Simulation summary

Within BLYP, RbBiGeS4 (P21/c) (remark: it relaxed far from the starting structure) is found to have a ΔH_f of -0.7 eV atom⁻¹. Within HSEsol, sodalite-type Ca4Al6WO16 (I-43m, no. 217) is found to have an incompressibility of 92 GPa. In experiments on Ca4Al6WO16 (sodalite type), the bulk modulus is 59 GPa. Within r2SCAN+rVV10, Zr5Ge3 (P6_3/mcm, no. 193) is found to have a V/N of 20 Å^3/atom. Heusler Co2FeSi was studied in optB88-vdW, where its V/N equals 11 Å^3/atom. alpha-silver gallium oxide was studied in LAK, where its V/N equals 13 Å^3/atom. Experiment gives AgGaO2 (Pna21) a volume of 13.59 Å³/atom (293 K, diffraction). Within r2SCAN0, rock-salt cobalt(II) oxide is found to have a lattice parameter a of 4.235 Å. Experiment gives it a = 4.26 Å (rock-salt, high and intermediate temperatures, above 284 K). Be4Si2O7(OH)2 (Cmc21) was studied in HSE06+D3, where its computed bandgap energy equals 8.0 eV. Lu2O3 (Ia-3) was studied in PBE0, where its V/N equals 14 Å^3/atom. Measurements on it find a volume of 14.04 Å³/atom (diffraction). AsI3 (arsenic triiodide) (R-3, no. 148) was studied in PBE (remark: it relaxed far from the starting structure), where its ΔH_f equals -0.2 eV atom⁻¹. In the lab, AsI3 (R-3) shows a formation enthalpy of -58.2 kJ/mol (D0_5, trigonal, 298 K). Cu2ZnSnS4 (CZTS) (I-4, no. 82) was studied in r2SCAN0, where its ΔH_f equals -0.7 eV atom⁻¹. In experiments on Cu2ZnSnS4 (I-4), the formation enthalpy is -468 kJ/mol (at 298 K, by reaction calorimetry from simple sulphides). Within LC-ωPBE, chernovite (yttrium arsenate) (at the r²SCAN equilibrium geometry) is found to have a computed bandgap energy of 11.9 eV. Ca(OH)2 (P-3m1) (on the r2SCAN+rVV10 structure) was studied in RPA, where its E_coh equals 4.24 eV atom⁻¹. Experimentally, it has a cohesive energy of 2097.9 kJ/mol (298.15 K, enthalpy of atomisation at 298 K).